Q: What does r²SCAN+rVV10 give for SnTe in Pnma, #62 (2 GPa) (remark: without LO-TO splitting)?
A: The maximum zone-center phonon frequency (no LO-TO splitting) is 148 1/cm.

Task: estimate the r²SCAN result for ZrIn3 in I4/mmm (-1.2% biaxial strain in the (001) plane).
Answer: a 4.204 Å, unit-cell edge length c 9.955 Å, mass density 8.223 g cm⁻³, average nearest-neighbor distance ⟨dNN⟩ 2.973 Å, min. In–1NN distance 2.973 Å and distance from indium to the furthest atom in its first coordination sphere 3.258 Å
When unstrained ZrIn3 (I4/mmm) is measured, a = 4.248, c = 9.785 Å (powder X-ray diffraction).

Q: What does SG4 give for BeZnS₂ in P4̄m2, #115 (remark: without LO-TO splitting)?
A: The maximum zone-center phonon frequency (no LO-TO splitting) is 570 1/cm.

Task: estimate the HISS result for ordered Mg₀.₅Cd₀.₅Se in P4̄m2, #115 (ε_biax = +1.5% in the (100) plane, all other strains zero).
Answer: computed Eg^dir 2.599 eV

Task: estimate the r²SCAN+rVV10 result for InPbTe in R3̄m, #166.
Answer: E_f -0.15 eV/atom

Q: What does r²SCAN give for AlBAs2 in P-4m2 (-0.5% biaxial strain in the (001) plane)?
A: The wavenumber of the lowest-lying optical phonon at the Brillouin zone centre (negative if imaginary) is 132.1 1/cm, the lattice thermal conductivity at 300 K, averaged over x, y and z is 89.22 W/m-K, the κL perpendicular to c at 300 K is 93.70 W/m-K, the c-axis phonon thermal conductivity κph at T = 300 K is 80.28 W/m-K and the mean κ_lat of the monoisotopic crystal at T = 300 K is 90.44 W/m-K.

Q: What does HSE06 give for ordered Ge₀.₅Sn₀.₅VC in P3m1, #156?
A: The N(E) within ~0.2 eV of EF is 0.173 states/eV per atom, the DOS spin polarization near EF is 38.67 % and the maximum local spin moment is 1.759 Bohr magnetons.

Task: estimate the HSE06 result for Y₂PdNiAl₄ in Amm2, #38 (with the lattice vectors of Y₂PdAuAl₄).
Answer: computed electronic band gap 0.00 eV

Q: What does DD-r²SCANH give for Ruddlesden-Popper Ba₂SnO₄ in I4/mmm, #139 (+1.5% axial strain in the [100] direction)?
A: The computed Eg^dir is 5.618 eV.

Q: What does r²SCAN give for ZrPd₃ in I4/mmm, #139 (with the lattice vectors of TaPd₃)?
A: The N(E) within ~0.2 eV of EF is 0.342 states/eV per atom, the Fermi-surface average of vF is 5.352 10⁵ m/s, the direction-averaged ωp is 4.546 eV, the ab-plane unscreened plasma frequency is 4.521 eV, the bare c-axis plasma frequency ωp,c is 4.593 eV and the directionally averaged resistivity–mean free path product is 15.94 10⁻¹⁶ Ω m².

Task: estimate the DD-RSH-CAM result for Sr₄SnTe₅ in I4/mmm, #139 (-1.5% axial strain in the [001] direction).
Answer: computed Eg^dir 1.227 eV

Q: What does r²SCAN give for LaAuSe₂ in Pnnm, #58 (-4.5% isotropic strain within the (010) plane) (remark: without LO-TO splitting)?
A: The maximum zone-center phonon frequency (no LO-TO splitting) is 232 1/cm.

Task: estimate the HSE06 result for Ba₃La in Cmmm, #65.
Answer: bulk elastic modulus 11 GPa

Task: estimate the BEEF-vdW result for YPt₃B in P4mm, #99.
Answer: N(E) within ~0.2 eV of EF 0.172 states/eV per atom

Q: What does LDA give for cubic perovskite CsMgCl₃?
A: The εs is 7.9.

Task: estimate the PBEsol result for NaTl2InBr4 in P2/m.
Answer: elastic Debye temperature θD 122.5 K

Task: estimate the PBEsol result for MgHfGa₂ in P4/mmm, #123.
Answer: elastic Debye temperature θD 347.7 K

Q: What does OFR2 give for RuAl₂ in Fm3̄m, #225?
A: The average volume per atom is 16.4 Å^3/atom.

Q: What does PBEsol give for RbNa₂NbO₄ in I4̄2m, #121?
A: The bulk elastic modulus is 40 GPa.

Task: estimate the HSE06+D3(BJ) result for Sc₂B in P3̄m1, #164.
Answer: average volume per atom 20.2 Å^3/atom

Task: estimate the r²SCAN result for Ag₂AuTlTiSe₄ in P4̄2m, #111.
Answer: E_f -0.54 eV/atom

Q: What does SevenNet-0 (machine-learned potential) give for SrCO3 in R3m?
A: The wavenumber of the lowest-lying optical phonon at the Brillouin zone centre (negative if imaginary) is 92.52 1/cm.

Q: What does HSE06 give for ordered Ti₀.₅Zr₀.₅NbSi in I4mm, #107?
A: The wavenumber of the lowest-lying optical phonon at the Brillouin zone centre (negative if imaginary) is 144.4 1/cm.

Task: estimate the BLYP result for BaPdO₃ in P6₃mc, #186 (-2.4% axial strain in the [112̄0] direction).
Answer: average volume per atom 16.2 Å^3/atom